{"compound": "monoclinic wolframite-type copper tungstate", "method": "GGA-PBEsol", "remark": "not the ground state; without LO-TO splitting", "highest Γ-point phonon frequency [cm^-1]": 866, "measured": "CuWO4 (P-1): highest zone-centre phonon 905.9 cm⁻¹ (single crystal, Raman scattering)"}